Simulation summary

PBE+U gives Li4Fe3WO8 (space group R-3m) a magnetic moment per atom of 0.25 μ_B/atom.
PW91 gives alpha-LiGaO2 (space group R-3m) (-0.5% uniaxial strain along [0001]) an elastic strain energy of 0.147 meV atom⁻¹ and a uniaxial stress σ (positive in tension) of -0.996 GPa.
PBEsol predicts that AgGaOTe (space group R3m) (external pressure of 2 GPa) has a density of states within about 0.2 eV of the Fermi energy of 0.302 states/eV per atom.
RPBE predicts that an isolated sheet of TaReS4 has a theoretical VBM–CBM gap of 1.07 eV.
PBE gives ZnCdO2 (space group Cm) ((010)-plane biaxial strain: -2%) a maximum distance from Zn to its first-shell neighbors of 2.042 Å and a lattice strain perpendicular to the (010) planes of 2.510 %.
PBEsol gives rock-salt InAs a unit-cell parameter a of 5.654 Å, a D_calc of 6.971 g/cc, a nearest-neighbor distance averaged over all atoms of 2.827 Å, a shortest In nearest-neighbour distance of 2.827 Å and a maximum distance from In to its first-shell neighbors of 2.827 Å. As measured, InAs (cubic -43m, F-43m) has a density of 5672 kg/m³.
PBEsol predicts that AgInCuSn (space group Pm) (under biaxial strain of +2.4% in the (001) plane, other dimensions fixed) has a density of states within about 0.2 eV of the Fermi energy of 0.357 states/eV per atom.
HSE06 predicts that Cd5STe4 (space group R3m) has a theoretical min. direct gap of 1.098 eV.
r²SCAN gives BaYCrO4 (space group Pnma) a magnetic moment per atom of 0.00 μ_B/atom.
rigid-ion Morse (force field) predicts that NiO (space group R-3m) (+1.2% biaxial strain in the (11-20) plane) has an elastic strain energy of 3.116 meV atom⁻¹ and a mean in-plane stress (negative in compression) of 4.448 GPa.
MACE-MPA-0 (machine-learned potential) predicts that ZrRh (space group Pm-3m) has a volume of 18.0 A^3/atom. Measurements on it find a volume of 17.89 Å³/atom (diffraction).
PBE+D3(BJ) gives ZnGeN2 (space group P-6m2) (external pressure of 1 GPa) a volume of 12.5 A^3/atom. When ZnGeN2 (Pna21) at ambient pressure is measured, the volume is 11.40 Å³/atom (diffraction).
LDA predicts that TiTa2Nb3N6 (space group P3m1) (remark: doubtful: it includes the strain energy of another functional's geometry) has an E_form of -1.61 eV atom⁻¹.
LDA predicts that Mn6SiSnC2 (space group P4/mmm) (fixed Mn6GaSnC2 cell) has a theoretical VBM–CBM gap of 0.00 eV.
PBEsol gives tetragonal BaFe2As2 (space group I4/mmm) (+1.2% biaxial strain in the (001) plane) a density of states within about 0.2 eV of the Fermi energy of 0.623 states/eV per atom, an elastic strain energy of 1.874 meV atom⁻¹ and a mean in-plane stress (negative in compression) of 1.493 GPa.
GFN1-xTB (tight binding) gives SnGeBi4Te8 (space group C2/m) (-1.5% biaxial strain in the (001) plane) (remark: doubtful: it relaxed to a cell whose proportions differ from the given one's by over 8%) an elastic strain energy of 1.701 meV atom⁻¹ and a mean in-plane stress (negative in compression) of -0.725 GPa.
PBE+D3(BJ) predicts that InGa5As6 (space group P3m1) has an E_form of -0.25 eV atom⁻¹.
rev-vdW-DF2 predicts that SiC (space group R-3m) has a density of states within about 0.2 eV of the Fermi energy of 0.272 states/eV per atom.
PBEsol gives LaY2AlO6 (space group Pmn21) an E_form of -3.29 eV atom⁻¹.
PBE gives LiCuTi4S8 (space group F-43m) (+2% [111] uniaxial strain) an elastic strain energy of 2.063 meV atom⁻¹ and a uniaxial stress σ (positive in tension) of 1.821 GPa.
PBE predicts that an isolated sheet of Ti2ZrSe6 has a N(E_F) of 0.302 states/eV per atom.
PET-OMat-S (machine-learned potential) gives Sn (space group Ia-3) a volume of 32.9 A^3/atom. Experimentally, Sn (I41/amd) has a volume of 27.05 Å³/atom (diffraction).
RPBE predicts that Ru4Ge3Si (space group R3) (remark: doubtful: it includes the strain energy of another functional's geometry) has an E_form of -0.31 eV atom⁻¹.
LAK gives WSi (space group Cmmm) a volume of 14.4 A^3/atom.
r²SCAN gives In5PAs4 (space group Cm) an E_form of -0.39 eV atom⁻¹.
HSE06@PBE predicts that GaAlN2 (space group R3m) has a theoretical min. direct gap of 3.808 eV.
MACE-MPA-0 (machine-learned potential) predicts that BaSrTi2O6 (space group Cm) (+1.8% shear strain between [100] and [010]) has an elastic strain energy of 0.282 meV atom⁻¹ and a σ_shear of 0.366 GPa.
PBEsol predicts that an isolated sheet of GaTe (under an in-plane biaxial strain of +1%) has an IP of 5.32 eV.
PBEsol gives Ti2VTa2C5 (space group R-3m) ((0001)-plane biaxial strain: +0.75%) (remark: doubtful: the k-mesh, or the interpolation on it, may be too coarse) a density of states within about 0.2 eV of the Fermi energy of 0.350 states/eV per atom.
PBE predicts that CdRuP2 (space group R3m) (fixed ZnRuP2 cell) has a theoretical VBM–CBM gap of 0.00 eV.
PBEsol gives InSc3Al2N6 (space group Cm) an average Sc-site bond length (4 nearest neighbors) of 2.133 Å.
r²SCAN gives CsGeBr2I (space group Amm2) an E_form of -1.26 eV atom⁻¹.